DFT results

r2SCAN, harmonic predicts that Sr2La2O5 [No. 64] has a highest r2SCAN phonon frequency of 553 1/cm, a minimum r2SCAN phonon frequency at cell-doubling zone-boundary points (negative if imaginary) of 44 1/cm, an ω_upper/ω_lower of the lowest phonon gap (r2SCAN, 1 if none) of 1 and a r2SCAN harmonic volumetric specific heat at 298 K of 2.289 MJ/(m³·K).
r2SCAN+rVV10 predicts that La7GeP5 [No. 63] has a bulk modulus B0 of 67 GPa.
HSE06 predicts that LiScSiO4 [Pnma] has a calculated band gap of 6.65 eV.
r2SCAN predicts that ordered Ga1.5Al0.5O3 [No. 2] has a maximum over directions of the r2SCAN lattice thermal conductivity (LTC) at 300 K of 17.49 W/m·K.
r2SCAN gives Bi2TiO5 [Cmc21] a mean sound velocity (Debye average) of 2.51 km s⁻¹, a longitudinal sound velocity along the fastest direction of 4.17 km s⁻¹, a speed of the slowest acoustic mode in its slowest direction of 1.86 km s⁻¹, a longitudinal acoustic impedance of the polycrystalline aggregate of 25.9 MRayl and a minimum lattice thermal conductivity at 300 K (Cahill model) of 0.69 W/m·K.
r2SCAN, without spin-orbit coupling, over all directions gives Sc2S3-type Lu2Se3 a me* of 0.38 m_0.
r2SCAN predicts that the (332) surface of Sc4NiRh [I422] has a surface energy per unit area of 1.42 J/m2.
r2SCAN predicts that As3O3S [No. 148] has a calculated band gap of 0.00 eV.
r2SCAN+U predicts that Cu3VO6 [No. 36] has a bulk modulus B0 of 59 GPa.
r2SCAN gives Tl3TaS4 [No. 217] a ρ_calc of 6.59 g/cc, a ΔE vs. competing phases of -53 meV per atom and a cohesive energy per atom of 4.07 eV atom⁻¹.
r2SCAN gives Zr5Ga2C3 [No. 166] a volume per atom of 16.2 Å³/atom.
r2SCAN gives Mn5ZnGa4 [No. 123] (remark: the magnetic order is undecided) a maximum magnetic moment on an individual atom of 3.50 μ_B, a μ_0M_s of 0.28 T, an abs(P(EF)) of 16 % and an E(lowest non-FM order) − E(FM) of -53 meV per magnetic atom.
HSE06 predicts that MgSn2O5 [No. 63] (remark: with a line 85% as strong at 603 cm⁻¹) has a wavenumber of the most intense infrared band calculated with HSE06 of 416 1/cm.
As measured, Lu2SiO5 (C2/c) has an optical gap of 6.6 eV (8 K). HSE06 predicts that X2-Lu2SiO5 [No. 15] has a calculated minimum direct band gap of 6.25 eV.
r2SCAN predicts that the Mn3Co4Ge (11-20) surface [No. 166] has a surface energy per unit area of 2.26 J/m2.
r2SCAN gives ordered Hg0.25Zn0.75S [No. 31] a heat of formation of -0.78 eV atom⁻¹.
r2SCAN+rVV10 gives the In3SbSe6 (001) surface [No. 12] an IP of 5.48 eV.
HSE06 predicts that mullite-type Bi2Ga2Al2O9 has a volume per atom of 12.4 Å³/atom.
r2SCAN+rVV10 gives antiperovskite Nd3InC a modulus of rigidity of 51 GPa and a Young modulus of 122 GPa.
phonons at Γ and the response to a field (r2SCAN) gives wurtzite-derived Zn2PN3 a low-frequency dielectric constant used as input to AMSET of 10.4 and an effective polar optical phonon energy of 78 meV.
r2SCAN gives Ti8ON7 [No. 225] a r2SCAN electron-phonon resistivity at 300 K in the lowest-resistivity direction, including any SOC correction of 31.88 μΩ·cm.
DD-RSH-CAM with spin-orbit coupling gives Pb2TeO5 [No. 15] a calculated DD-RSH-CAM minimum direct gap minus fundamental gap of 0.31 eV.
r2SCAN+rVV10 gives beta′-As2Te3 a modulus of rigidity of 20 GPa and a Young modulus of 48 GPa.
HSE06 gives Cu3AsSe3S [No. 8] a volume per atom of 20.8 Å³/atom.
r2SCAN predicts that Zr3GeO8 [P-43m] has a κL along the highest-κ direction at 300 K (r2SCAN, BTE) of 7.65 W/m·K.
Meep, on r2SCAN+rVV10 gives Co3Te8 [No. 148] a wire grid polarizer contrast ratio at 365 nm of 36.0 dB and a 365 nm transmittance as a wire-grid polarizer of 66 %.
Meep, on r2SCAN predicts that La4Ni2InB6 [No. 166] has a wire grid polarizer contrast ratio at 248 nm of 26.7 dB and a 248 nm transmittance as a wire-grid polarizer of 46 %.
G0W0 from r2SCAN gives CuNbTe2 [No. 11] a hot-electron lifetime at 2 eV (G0W0) of 5.4 fs, a mean free path for inelastic scattering of 2 eV electrons at the G0W0 level of 1.23 nm, a mean free path for inelastic scattering of 5 eV electrons at the G0W0 level of 1.3 nm, a hot-hole lifetime at 2 eV (G0W0) of 6.3 fs and a hole IMFP at 2 eV (G0W0) of 1.4 nm.
As measured, MgSe (F-43m) has a band gap of 4.0 eV (zincblende). HSE06 predicts that zinc-blende MgSe [No. 216] has a calculated minimum direct band gap of 3.62 eV.
r2SCANh gives Bi14MoO24 [No. 1] an ion-clamped dielectric constant of 4.86, a frequency of the lowest Γ-point optical mode of 23 1/cm and a highest Γ-point phonon frequency including LO–TO splitting of 921 1/cm.
HSE06+D3 predicts that Mg2InPN4 [No. 31] has a calculated band gap of 3.47 eV.
Boltzmann equation in r2SCAN gives SrTa8O14 [No. 55] a fraction of the phonon thermal conductivity carried by interband tunneling at 300 K (r2SCAN BTE) of 6.46 %, an anisotropy factor κ_lat(max)/κ_lat(min) at T = 300 K from the BTE with the r2SCAN meta-GGA of 1.76, a lattice contribution to the thermal conductivity along the least conducting axis at 300 K, calculated by solving the BTE with the r²SCAN functional of 4.15 W/m·K, a ⟨Γ/ω⟩ (phonon BTE, r2SCAN, 300 K) of 1.26 % and an orientation-averaged phonon thermal conductivity at 300 K from r²SCAN Boltzmann transport calculations of 5.54 W/m·K.